TiTaCSi in R3m by PET-OMat-S (machine-learned potential) -> modulus of rigidity (Hill average) 41.64 GPa, VRH-averaged elastic modulus E 115.6 GPa, elastic constant C11 251.1 GPa, elastic constant C12 120.1 GPa, elastic constant C13 134.1 GPa, elastic constant C33 283.3 GPa
Co6PtNi in P-6m2 by WC -> total magnetic moment per atom 1.36 Bohr magnetons per atom
ScB5P6 in Amm2 by PBE+D3(BJ) -> average DOS within approximately ±0.4 eV of the Fermi level 0.239 states/eV per atom
tetragonal MoSi2, (110) in-plane biaxial strain of +1.5%, no out-of-plane cell relaxation by PBE (remark: without LO-TO splitting) -> top zone-centre optical mode 401 1/cm; vs measured: unstrained MoSi2 (I4/mmm): highest zone-centre phonon = 440 cm⁻¹ (Raman scattering)
Cu3NbSe2S2 in Cmm2, +0.5% biaxial strain in the (001) plane by LDA -> reciprocal of the direction-averaged inverse hole effective mass 0.644 m₀
TaCo15Al4 in P4/mmm by PBE -> computed band gap on the k-point mesh, which may exceed the true gap (0 if below 0.1 eV) 0.00 eV
CsLiAu2 in P4/mmm, at 2 gigapascals by PBEsol (remark: doubtful) -> average DOS within approximately ±0.2 eV of the Fermi level 0.117 states/eV per atom
Cu3PAs in Cmme by PET-MAD-S 1.6 (machine-learned potential) -> formation energy per atom 0.11 eV atom⁻¹
CaCdZnSb2 in P3m1, +1% (0001) biaxial strain by PBEsol -> computed band-gap energy 0.00 eV
Mn3GaN in Pm-3m, -0.8% (001) biaxial strain by PBEsol -> volume 10.2 Å^3/atom; vs measured: unstrained Mn3GaN (Pm-3m): volume = 11.85 Å³/atom (diffraction)
hexagonal close-packed Ni by EAM (force field) -> modulus of rigidity (Hill average) 78.89 GPa, VRH-averaged elastic modulus E 205.9 GPa, total energy with respect to the face-centered cubic phase 2.40 meV/atom, VRH Poisson's ratio 0.305, polycrystalline longitudinal sound velocity 5.606 km s⁻¹, transverse acoustic velocity vT in polycrystalline form 2.969 km s⁻¹; vs measured: Ni (Fm-3m): shear modulus = 80 GPa, transverse speed of sound = 3 km/s (approximate); Ni (fcc, Fm-3m): Young's modulus = 207 GPa (average); Ni (phase not stated): Poisson's ratio = 0.31 (commercially pure, 99.5% Ni), longitudinal speed of sound = 6.04 km/s (bulk (plate) velocity)
α-Zr in P63/mmc by PBEsol -> average DOS within approximately ±0.2 eV of the Fermi level 1.010 states/eV per atom, mean Fermi speed 3.394 10⁵ m/s